Au5Cu (P-62m), Li substituting for Au (next to 9 Au and 3 Cu), 1 in 30; GGA-PBEsol (remark: doubtful: the average over energy may be far from the value at the Fermi level itself, and can even change the other way); density of states within about 0.4 eV of the Fermi level: 0.335 states/eV per atom
CsSnSb (C2/m), neutral Cs vacancy, 36-atom cell; BEEF-vdW; density of states within about 0.4 eV of the Fermi level: 0.232 states/eV per atom
Y2Pt2In3 (C2/m), (100) surface, 9.5 Å film; HISS+SOC (remark: doubtful: it includes the strain energy of another functional's geometry); surface energy: 1.3 J/m2
Pt-Ag-Zn compound Pt2AgZn2 (P4/mbm); HSE06 hybrid DFT (remark: doubtful: it includes the strain energy of another functional's geometry); formation energy: -0.5 eV/atom
6H-silicon carbide (P6_3mc), molybdenum replacing silicon (site 1 of 3), dopant: Mo, 4.17%; optB86b-vdW (remark: doubtful: the moment doesn't fit the electron count, so bands are partly filled on this k-mesh); net spin moment of the cell: 0.986 μB; largest spin moment on one atom: 0.725 μB
Bi3 S8 Sb1 (Cm); HSE06+D3; mean distance from Bi to its 5 nearest neighbours: 2.772 Å; mean distance from Sb to its 5 nearest neighbours: 2.697 Å
TiTa2NbMo4 (R-3m), (11-20) surface, 6.8 Å film; HSE06 hybrid DFT; work function: 4.7 eV
Mg2GeO4 (magnesium orthogermanate) (Cmc2_1); HSE06 hybrid DFT; volume: 9 Å³/atom [lab value: Mg2GeO4 (Fd-3m): volume = 10.01 Å³/atom (diffraction)]
SrMg2InGe (I4mm), (100) surface, 4.5 Å film; HSEsol; density of states within about 0.2 eV of the Fermi level: 0.450 states/eV per atom
Hf6VCN6 (I4/mmm); optB88-vdW; density of states within about 0.4 eV of the Fermi level: 0.384 states/eV per atom
barium strontium magnesium arsenide BaSrMgAs2 (Cmc2_1), (110) facet, 13.1 Å slab; HISS+SOC; ionization potential: 3.2 eV
calcium copper oxide CaCu6O8 (Fm-3m); DFT-LDA; density of states within about 0.4 eV of the Fermi level: 0.500 states/eV per atom
Chevrel phase PuMo6Se8, neutral selenium vacancy (3-fold site), relative to the pure elements, supercell of 30 atoms; r2SCAN meta-GGA (remark: doubtful: it includes the strain energy of another functional's geometry); formation energy: 2.9 eV
Ag2 Ge1 In2 O6(010) surface (C2/m), 9.5 Å slab; r2SCAN+D3(BJ)-ATM; ionization potential: 4.6 eV
Fe2HfSi2 (Pbcm), (010) surface, 13.9 Å film; SevenNet-l3i5 (machine-learned potential); surface energy: 2.3 J/m2
Pd-Ag compound Pd3Ag4 (Immm), (010) facet, 4.0 Å slab; EAM (force field); surface energy: 1.2 J/m2
ScHfZn2, (110) film, about 9 Å thick, with Y for the outermost Hf; HSE06 hybrid DFT; density of states within about 0.2 eV of the Fermi level: 0.770 states/eV per atom
titanium gallium silicide Ti5GaSi2 (I4/mcm), neutral gallium vacancy, supercell of 32 atoms; r2SCAN+D3(BJ)-ATM; density of states within about 0.4 eV of the Fermi level: 1.092 states/eV per atom
Fe-Ir-Ni compound FeIr2Ni8 (C2/m), (110) facet, 6.8 Å slab; HSE06 hybrid DFT (remark: doubtful: it includes the strain energy of another functional's geometry); surface energy: 2.3 J/m2
Rb3KC4O4 (Amm2); HSE06 hybrid DFT; volume: 18 Å³/atom
magnesium cadmium sulfide Mg2Cd3S5 (Imm2), (100) facet, 8.1 Å slab; r2SCAN+D4; electron affinity: 3.7 eV
Ca-Pt-Al compound CaPtAl (P-62m), (10-10) facet, 17.8 Å slab; r2SCAN meta-GGA (remark: doubtful); density of states within about 0.2 eV of the Fermi level: 0.392 states/eV per atom
Y-Nb-Fe compound Y3NbFe8 (Cm), neutral yttrium vacancy (next to 12 Fe, 3 Nb and 1 Y), relative to the pure elements, supercell of 36 atoms; GGA-PBEsol; formation energy: 2.7 eV
V-Al compound V5Al3 (I-4m2), (100) facet, 7.4 Å slab; r2SCAN meta-GGA; surface energy: 2.4 J/m2
orthorhombic SrCuO2, silver replacing strontium, 1-in-8 replacement; r2SCAN+D3(BJ)-ATM; density of states within about 0.4 eV of the Fermi level: 0.164 states/eV per atom
Nb3Rh (Fm-3m), (110) surface, 9.0 Å film; r2SCAN meta-GGA; work function: 4.5 eV
Zr3Rh2AuAl3 (P-62m), (10-10) surface, 12.5 Å film; MS-B86bl; work function: 3.8 eV
HfZrAu2 (P4mm); r2SCAN+SOC; density of states within about 0.4 eV of the Fermi level: 0.491 states/eV per atom
FeP4 (iron tetraphosphide), slab model of the (110) surface, ca. 9 Å thick, outermost phosphorus exchanged for arsenic; HSE06 hybrid DFT; theoretical band gap: 1.5 eV
Co-Ni compound Co4Ni3 (P6_3/m), (0001) facet, 4.0 Å slab; HSEsol; theoretical band gap: 0.0 eV
ilmenite-type CuVO3 (R-3), gallium replacing copper, 1-in-8 replacement; GGA-PBEsol; substitution energy: -1.3 eV
magnesium cadmium zinc sulfide Mg2Cd2ZnS5 (Imm2), (100) facet, 4.0 Å slab; HSE12s+SOC; theoretical band gap: 3.6 eV